DFT results

[SevenNet-0 (machine-learned potential)] Si3CGe2 [P3m1], (0001) biaxial strain, ε = -3%: energy relative to the unstrained cell = 11.74 meV/atom, mean in-plane stress, positive in tension = -3.488 GPa
[rev-vdW-DF2] rhombohedral Sb2Se3 [R-3m]: bulk modulus = 38 GPa [measured: Sb2Se3 (Pnma): bulk modulus = 30 GPa (powder, pressure-volume equation of state)]
[revPBE+D3(BJ)-ATM] ScPO4 [I-4]: shear modulus (Hill average) = 6.18 GPa, Young's modulus (Hill average) = 15.15 GPa, elastic constant C11 = 24.57 GPa, elastic constant C12 = -7.80 GPa, elastic constant C13 = 6.90 GPa
[DFT-PBEsol] Mo2TaCN2 [Cm]: lattice constant a = 7.585 Å, lattice constant b = 2.899 Å, lattice constant c = 5.739 Å, density = 11.13 g/cm³, mean distance to the nearest neighbour = 2.172 Å, β of the conventional cell = 102.5 °
[PBE+U] ScCoF5 [Cmcm]: volume = 14.6 Å³/atom
[DFT-r2SCAN] D022 TiAl3 [I4/mmm], -2.4% uniaxial strain along [110], other dimensions held: density of states within about 0.2 eV of the Fermi level = 0.385 states/eV per atom, mean Fermi velocity = 5.172 10⁵ m/s, energy relative to the unstrained cell = 8.917 meV/atom, uniaxial stress, positive in tension = -7.810 GPa
[HSE06@PBE] ordered Ba0.5Sr0.5HfO3 [P4/mmm], P = 12 GPa: calculated smallest direct gap = 5.732 eV
[optB86b-vdW] Al3Co6TaTi2 [Pmm2], (001) biaxial strain, ε = +1%: density of states within about 0.4 eV of the Fermi level = 0.757 states/eV per atom, spin polarisation near the Fermi level = 0.05 %, largest spin moment on one atom = 0.223 μB
[HSE06@PBE] ordered Hf0.25Zr0.75Se2 [P-43m], P = 0.5 GPa: calculated band gap = 1.52 eV
[MACE-MPA-0 (machine-learned potential)] Fe2CaSe4 [Fd-3m] (remark: not the ground state): bulk modulus = 54 GPa
[PBE+U] Gd3Ni3Zn [Cmcm]: magnetic moment = 3.14 μB/atom
[PET-MAD-S 1.6 (machine-learned potential)] SnZnSb2 [I-42d], +0.8% [001] uniaxial strain: lowest optical phonon at the zone centre (negative if imaginary) = 57.55 cm⁻¹
[DFT-PBEsol] B1 NaH: static dielectric constant = 9.4
[DFT-PBEsol] ordered Si0.5Ge2.5N4 [Pm], +1.5% [001] uniaxial strain: volume = 12.1 Å³/atom
[PET-OMat-S (machine-learned potential)] Pd2BaP2 [P4/mmm]: lowest optical phonon at the zone centre (negative if imaginary) = 78.62 cm⁻¹
[DFT-PBEsol] Cu3Ge [P-6m2]: volume = 12.8 Å³/atom
[DFT-PBEsol] L12 Cu3Pt: volume = 12.4 Å³/atom
[revTPSS] ZrSi5C3Ge3 [P3m1]: calculated band gap = 0.00 eV
[DFT-PBE] wurtzite GaSb [P63mc]: elastic constant C44 = 23.21 GPa
[PET-OMat-S (machine-learned potential)] antifluorite Mg2Ge: longitudinal speed of sound in a polycrystal = 5.730 km/s, transverse speed of sound in a polycrystal = 3.482 km/s, elastic Debye temperature = 409.0 K [measured: Debye temperature = 363 K (300 K)]
[DFT (LDA)] MoSSe, 2D sheet: calculated smallest direct gap = 1.516 eV
[PW91] InTaS2 [P-6m2]: volume = 21.7 Å³/atom
[DFT-PBE] TiSi2O6 [C2], P = 7.5 GPa: volume = 12.3 Å³/atom
[DFT-PBEsol] YSc2Ga3N6 [Cm]: mean distance from the Ga site to its 6 nearest neighbours = 2.224 Å